First-principles data

TiSiO4 (titanium orthosilicate) (No. 5) | MACE-MPA-0 (machine-learned potential) | cell volume per atom: 16.0 Å^3/atom
D023 MnPd3 (No. 139), spins ferromagnetic | PBEsol (remark: doubtful) | DOS near E_F (about ±0.4 eV): 0.860 states/eV per atom | spin polarization near the Fermi level: 7.29 %
MgMn5Ir2 (No. 38) | PBE (remark: doubtful) | magnetic moment: 0.83 Bohr magnetons per atom
Hf2ZrNbO8 (No. 38), +0.5% biaxial strain in the (010) plane | PET-OMAD-S (machine-learned potential) | cell volume per atom: 10.8 Å^3/atom
RbC8 (rubidium graphite) (No. 191), -1% biaxial strain in the (0001) plane | r²SCAN+D4 | DOS near E_F (about ±0.2 eV): 0.224 states/eV per atom
PbSO4 (lead sulfate), 2D slab | HSE06@PBE | calculated minimum direct energy gap: 5.341 eV
CdNi3O4 (No. 221) | CHGNet 0.3.0 (machine-learned potential) (remark: without LO-TO splitting) | highest phonon wavenumber at q = 0 (without LO–TO splitting): 499 cm^-1
GeCO4 (C2) | SevenNet-0 (machine-learned potential) | cell volume per atom: 11.9 Å^3/atom
BaIn2Al2 (No. 44) | PBE+SOC | DOS near E_F (about ±0.2 eV): 0.266 states/eV per atom
RuPdSi4 (No. 166), -0.5% biaxial strain in the (0001) plane | PBE | strain perpendicular to the (0001) plane: 0.559 %
WMoC (No. 156), -4.5% uniaxial strain along [1-100] | PBEsol | DOS near E_F (about ±0.2 eV): 0.497 states/eV per atom | mean carrier speed at the Fermi energy: 6.585 10⁵ m/s | strain energy per atom: 35.15 meV/atom | uniaxial tensile stress (negative in compression): -18.98 GPa
VZr2CN2 (No. 156) | PET-OMat-S (machine-learned potential) | Hill-averaged shear modulus G_H: 146.1 GPa | E_VRH: 364.7 GPa | elastic constant C11: 428.9 GPa | elastic constant C12: 146.6 GPa | elastic constant C13: 150.5 GPa | elastic constant C33: 416.1 GPa
PdS (Fm-3m) | PBE | heat of formation: -0.15 eV per atom [experiment: PdS (P42/m): formation enthalpy -75 kJ/mol (298 K, thermochemical tables)]
PbHg2SeTe2 (No. 44) | r2SCAN | heat of formation: -0.23 eV per atom
pyrite-type CdSe2, -1% biaxial strain in the (001) plane | PBE | directional harmonic mean hole mass ⟨1/m_h*⟩⁻¹: 0.397 m₀
zincblende copper(I) chloride (No. 216), +1% uniaxial strain along [001] | PBEsol | strain energy per atom: 0.102 meV/atom | uniaxial tensile stress (negative in compression): 0.177 GPa
Co4B3 (No. 15) | r2SCAN | DOS near E_F (about ±0.4 eV): 0.882 states/eV per atom
Ga2SeS, sheet, -1% biaxial strain in its plane | r2SCAN (remark: doubtful) | average electron effective mass: 0.51 m₀
ReSSe (No. 164) | PBE+D3(BJ) | elastic constant C33: 73.93 GPa | elastic constant C44: 18.35 GPa | VRH Poisson's ratio: 0.266
PtCu4 (No. 166), +1% biaxial strain in the (0001) plane | SevenNet-l3i5 (machine-learned potential) | strain energy per atom: 2.533 meV/atom | mean biaxial stress (tension positive): 3.064 GPa
In8SeS4Te3 (Cmm2) | PET-MAD-S 1.6 (machine-learned potential) | cell volume per atom: 29.0 Å^3/atom
AlGaNP (No. 6), +1.5% shear strain between [001] and [100] | PET-OMat-S (machine-learned potential) (remark: without LO-TO splitting) | highest phonon wavenumber at q = 0 (without LO–TO splitting): 670 cm^-1
HfZr3N4 (Cmmm) | PBEsol | cell volume per atom: 11.7 Å^3/atom
RuMn3S8 (No. 148) | PBE | calculated VBM–CBM gap: 0.00 eV